{"formula": "Zn2Mn2Nb2O9", "sg": "P-3c1", "xc": "r²SCAN+U", "degree of spin polarisation of a current flowing in the best direction [%]": 0.00, "largest altermagnetic splitting between spin-up and spin-down bands [eV]": 0.00, "mean altermagnetic spin-splitting energy ⟨ΔE⟩ [eV]": 0.000, "energy by which the lowest altermagnetic ordering is favored over its best non-AM competitor [meV per magnetic atom]": -36.8}
{"formula": "Tl2MoO6", "sg": "P-1", "xc": "r2SCAN", "density [g cm⁻³]": 8.22, "E_hull (compound itself excluded from the hull) [meV atom⁻¹]": 33, "cohesive energy of the solid [eV atom⁻¹]": 4.31}
{"formula": "CrRuSbO7", "sg": "P-1", "xc": "r²SCAN+U+rVV10", "remark": "the magnetic order is undecided", "site magnetic moment (max.) [μB]": 2.16, "magnetic polarization J [T]": 0.00, "absolute spin polarisation at the Fermi level [%]": 0.00, "ferromagnetic stabilization energy relative to the lowest competing magnetic order [meV per magnetic atom]": -6}
{"formula": "ZnBe5N4", "sg": "Pmmn", "xc": "HSE06", "calculated direct gap E_g^dir [eV]": 3.06}
{"formula": "Ba3NF3", "sg": "P21/m", "xc": "r2SCAN", "calculated band gap E_g [eV]": 1.55}
{"formula": "ordered Na0.5Li0.5LuN4O12(011) surface", "sg": "P1", "xc": "r2SCAN", "remark": "perhaps lowered by a distortion", "surface energy γ [J/m^2]": 0.18}
{"formula": "Rh2FeIn", "sg": "P4/mmm", "case": "double counting: fixed, bands: r2scan, kelvin: 600", "xc": "r²SCAN+DMFT at 600 K with a fixed double counting, paramagnetic", "E_g (DMFT, paramagnetic) [eV]": 0.0, "largest long-lived local moment of the paramagnet along a single axis from dynamical mean-field theory [μB]": 2.97, "maximum DMFT instantaneous local moment √⟨m_z²⟩ [μB]": 3.10}
{"formula": "YAlAs2", "sg": "I4/mcm", "xc": "r²SCAN+rVV10", "density [g cm⁻³]": 5.33, "E_hull (compound itself excluded from the hull) [meV atom⁻¹]": 242, "cohesive energy of the solid [eV atom⁻¹]": 4.53, "D(E_F) [per eV per atom]": 0.15}
{"formula": "ZnGa2O2", "sg": "P21/m", "xc": "r2SCAN", "density [g cm⁻³]": 6.08, "E_hull (compound itself excluded from the hull) [meV atom⁻¹]": 90, "cohesive energy of the solid [eV atom⁻¹]": 3.89, "D(E_F) [per eV per atom]": 0.12}
{"formula": "CaVO3", "sg": "P21/c", "xc": "r²SCAN+U", "density [g cm⁻³]": 4.29, "expt.": "CaVO3 (perovskite type, Pnma): density 4.291 g/cm³ (X-ray cell volume)"}
{"formula": "Cs2ZnPb", "sg": "Cmcm", "case": "start: r²SCAN", "xc": "GW (G0W0 from r²SCAN)", "calculated band gap E_g [eV]": 0.86}
{"formula": "NaLiSrS2", "sg": "P3m1", "xc": "HSE06", "calculated band gap E_g [eV]": 4.40}
{"formula": "Fe3Ni4Zn", "sg": "P4/mmm", "case": "u: 7.0, double counting: fixed, bands: r2scan, kelvin: 600", "xc": "r²SCAN+DMFT at 600 K with U = 7 eV and a fixed double counting", "share of the density of states projected onto magnetic ions at the poorer gap edge in dynamical mean-field theory (0 if there is no gap or a wide band sets it) [%]": 0.00}
{"formula": "Sc2Fe3Ru", "sg": "P63/mmc", "xc": "r2SCAN", "density [g cm⁻³]": 6.56, "E_hull (compound itself excluded from the hull) [meV atom⁻¹]": 21, "cohesive energy of the solid [eV atom⁻¹]": 4.98, "D(E_F) [per eV per atom]": 0.44}
{"formula": "Na4WSe4S", "sg": "P-1", "xc": "r2SCAN", "density [g cm⁻³]": 3.80, "E_hull (compound itself excluded from the hull) [meV atom⁻¹]": 32, "cohesive energy of the solid [eV atom⁻¹]": 3.51}
{"formula": "MgB2O4", "sg": "Cmce", "xc": "r2SCAN", "bulk modulus [GPa]": 161}
{"formula": "BiIrO3", "sg": "P21/c", "case": "no spin", "xc": "r²SCAN+rVV10", "E_form [eV atom⁻¹]": -1.01}
{"formula": "SrMnO2(SO4)", "sg": "P21", "xc": "r²SCAN+U", "V/N [Å3/atom]": 13.2}
{"formula": "ThMn2Ni3", "sg": "Cmmm", "xc": "r2SCAN", "energy by which the lowest altermagnetic ordering is favored over its best non-AM competitor [meV per magnetic atom]": -26.3}
{"formula": "anti-CdI2-type Ti2O", "xc": "r2SCAN", "net spin moment [μB/atom]": 0.00}
{"formula": "FeF3", "sg": "Pmmn", "xc": "r²SCAN+U", "bulk modulus [GPa]": 53, "expt.": "FeF3 (R-3c): bulk modulus 12 GPa (powder, high-pressure energy-dispersive X-ray diffraction)"}
{"formula": "Co3AsP", "sg": "Fd-3m", "xc": "r²SCAN+rVV10", "V/N [Å3/atom]": 13.4}
{"formula": "MgS", "sg": "P63/m", "xc": "r2SCAN", "G [GPa]": 17, "Young modulus [GPa]": 45}
{"formula": "ScGaSb2", "sg": "Pmm2", "xc": "r²SCAN+rVV10", "E_form [eV atom⁻¹]": -0.45}
{"formula": "rutile NbO2", "sg": "P42/mnm", "case": "(210) surface", "xc": "r2SCAN", "surface energy γ [J/m^2]": 1.21}
{"formula": "Mg2Fe2SnRu2O12", "sg": "C2/m", "xc": "r2SCAN", "V/N [Å3/atom]": 10.8}
{"formula": "SnWSe5", "sg": "P63mc", "xc": "r²SCAN+rVV10", "density [g cm⁻³]": 6.50, "E_hull (compound itself excluded from the hull) [meV atom⁻¹]": 232, "cohesive energy of the solid [eV atom⁻¹]": 3.85, "D(E_F) [per eV per atom]": 0.11}
{"formula": "ZrRuP2", "sg": "Cmcm", "xc": "r²SCAN+rVV10", "net spin moment [μB/atom]": 0.00}
{"formula": "Mg2SiO4", "sg": "I-4", "xc": "r2SCAN", "bulk modulus [GPa]": 95, "expt.": "Mg2SiO4 (olivine, Pnma): bulk modulus 129 GPa (single crystal, Brillouin scattering)"}
{"formula": "Ba4Mn2ScSbO10F", "sg": "I41md", "xc": "HSE06", "calculated direct gap E_g^dir [eV]": 2.45}
{"formula": "Cu(C10H10N4)(NO3)2", "sg": "P-1", "xc": "r²SCAN+rVV10", "calculated band gap E_g [eV]": 1.71}
{"formula": "Ca2PdAs", "sg": "Cmcm", "xc": "r2SCAN", "E_form [eV atom⁻¹]": -0.88}